Computed values

| formula | space group | functional | average volume per atom [Å3/atom] | expt. |
|---|---|---|---|---|
| WMoZn<sub>2</sub>O<sub>8</sub> | I-4, tetragonal | PBE | 14.3 | - |
| MgSc2SiO6 | P-6m2 | PBE | 11.0 | - |
| LiInI4 | P-3m1 | PBE+D3(BJ) | 32.1 | LiInI4 (P21/c): volume = 40.04 Å³/atom (diffraction) |
| ZrTiBa<sub>2</sub>O<sub>6</sub> | P4/mmm, tetragonal | r2SCAN | 13.8 | - |